Simulation summary

With PBE, we obtain for NaRb3H4 (Pmmm) (uniaxial strain ∥ [010]: +1%, transverse dimensions constant) an energy difference ΔE with respect to the unstrained lattice of -0.091 meV/atom and a uniaxial stress (+ tensile, − compressive) of 0.260 GPa. With PBEsol, we obtain for B20 MnGe ((001) in-plane biaxial strain of +1.5%, no out-of-plane cell relaxation) a density of states within about 0.2 eV of the Fermi energy of 0.538 states/eV per atom, a spin polarization around the Fermi energy of -9.95 %, a maximum spin magnetic moment on a single atom of 2.094 μB, an energy difference ΔE with respect to the unstrained lattice of 5.415 meV/atom and an average in-plane stress (σ_xx + σ_yy)/2 (tensile > 0) of 5.040 GPa. In the lab, unstrained MnGe (B20 cubic, P213) shows an ordered moment of 1.83 μB (for Mn, 10 K, neutron powder diffraction). Calculations on KTlAl2F8 (Cmmm) (+2% biaxial strain in the (001) plane) with r2SCAN+D4 yield a calculated bandgap energy of 5.60 eV. With PBEsol, we obtain for CoNiGeSi (Pmc21) (uniaxial strain ∥ [100]: -4.5%, transverse dimensions constant) an average nearest-neighbor distance of 2.259 Å, a shortest center-to-vertex distance in the Co coordination polyhedron of 2.268 Å and a maximum first-shell Co–neighbour separation r_max of 2.348 Å. Calculations on CrSb3Fe2O9 (C2/m) with r2SCAN yield a magnetization M of 0.00 μB/atom. With LDA, we obtain for MoSeTe (P-3m1) a formation energy per atom of -0.48 eV/atom. With PBEsol, we obtain for HfSnSe4 (P-4m2) a formation energy per atom of -0.63 eV/atom. Calculations on La3Sc2InN6 (P3m1) with PET-OMat-S+D3(BJ) (machine-learned potential) yield a volume per atom of 14.8 Å3/atom. Calculations on CdHgTe2 (P3m1) with mBJ yield a calculated bandgap energy of 0.61 eV. Calculations on CsCl-type CsAu with r2SCAN yield an effective mass of electrons of 0.26 m_e. Calculations on CsRbClI (R3m) with PBE yield a calculated direct gap E_g,dir of 3.805 eV. With rev-vdW-DF2, we obtain for orthorhombic SnSe (Pnma) ((100)-plane biaxial strain: -0.8%) a volume per atom of 27.0 Å3/atom. Measurements on unstrained SnSe (Fm-3m) find a volume of 27.27 Å³/atom (diffraction). With RPBE, we obtain for simple cubic Bi a volume per atom of 35.9 Å3/atom. Experimentally, Bi (R-3m) has a volume of 35.07 Å³/atom (78 K, diffraction). Calculations on alpha-AgF2 (Pbca) with r2SCAN+rVV10 yield a density of states within about 0.4 eV of the Fermi energy of 0.503 states/eV per atom. With PBE, we obtain for Li2Pt (P6/mmm) a formation energy per atom of -0.54 eV/atom. Calculations on Sn3SiC2 (P3m1) (pressure: 4 GPa) with LDA yield a density of states within about 0.2 eV of the Fermi energy of 0.295 states/eV per atom. Calculations on CV2 (P-3m1) with PBE yield a density of states within about 0.2 eV of the Fermi energy of 0.542 states/eV per atom and an avg. Fermi velocity v_F of 2.100 10⁵ m/s. With PBEsol, we obtain for BaHfAl4 (F-43m) (+2% biaxial strain in the (111) plane) a calculated bandgap energy of 0.00 eV. With PBE, we obtain for orthorhombic BaH2 a calculated bandgap energy of 2.75 eV. Calculations on WNi (P4/mmm) ((001)-plane biaxial strain: +0.8%) with rSCAN yield a volume per atom of 13.0 Å3/atom. Calculations on Li2PbSiO4 (Pmmm) with PBE+D3 yield a density of states within about 0.2 eV of the Fermi energy of 0.077 states/eV per atom. Calculations on Ir2CoNi5Si8 (Pm) (uniaxial strain ∥ [010]: -1%) with PBE yield a unit cell dimension a of 5.282 Å, a b of 3.305 Å, a c-axis length of 11.74 Å, a theoretical density of 7.792 g/cc, an average nearest-neighbor distance of 2.309 Å and a shortest center-to-vertex distance in the Co coordination polyhedron of 2.259 Å. Calculations on Ni with LDA yield a bulk modulus B of 253 GPa. In experiments on it, the bulk modulus is 176 GPa (fcc, polycrystal). Calculations on HfZrAs4 (Pmn21) ((100)-plane biaxial strain: +3%) with LDA yield a maximum first-shell Zr–neighbour separation r_max of 3.026 Å and a (100) out-of-plane strain of -2.076 %.